Simulation summary

CrFCl₂ in Immm, #71, (001) plane strained biaxially by +2% by r2SCAN+rVV10 (remark: doubtful) → electron effective mass 1.16 m_e
CuAgIrBr₆ in R3, #146, (0001) plane strained biaxially by -2.4% by r2SCAN+D3(BJ) → lattice constant a 6.459 Å, lattice constant c 18.28 Å, density 6.361 g/cm³, mean distance to the nearest neighbour 2.528 Å, shortest distance from Cu to its first shell of neighbours 2.586 Å, longest distance from Cu to its first shell of neighbours 2.592 Å
CaFeSb₂O₆ in R3, #146, at the lattice parameters of CaFeBi₂O₆ by r2SCAN → onset of strong absorption (10 per μm) 2.367 eV, reflectance at 589 nm 21.16 %, refractive index at 589 nm 2.700, extinction coefficient at 589 nm 0.093, refractive index at 193 nm 2.086, extinction coefficient at 193 nm 1.169
Mg8SeTe7 in R3m by r2SCAN → volume 32.7 Å³/atom
Mo₅Al₂C₂N in R-3m, #166, under 15 GPa pressure by PBEsol → volume 11.8 Å³/atom
orthorhombic Ta₃N₅, under uniaxial strain of -3% in the [001] direction by PET-OMat-S (machine-learned potential) → volume 12.8 Å³/atom [observed: unstrained Ta3N5 (Cmcm): volume 12.73 Å³/atom (diffraction)]
Ni₂Ag₂In₅Bi in P3m1, #156, (0001) plane strained biaxially by +3% by SevenNet-0 (machine-learned potential) → energy relative to the unstrained cell 8.732 meV/atom, mean in-plane stress, positive in tension 2.095 GPa
Na2LaScTe4 in P2/m by mBEEF → hole mass (harmonic mean over directions) 0.458 m_e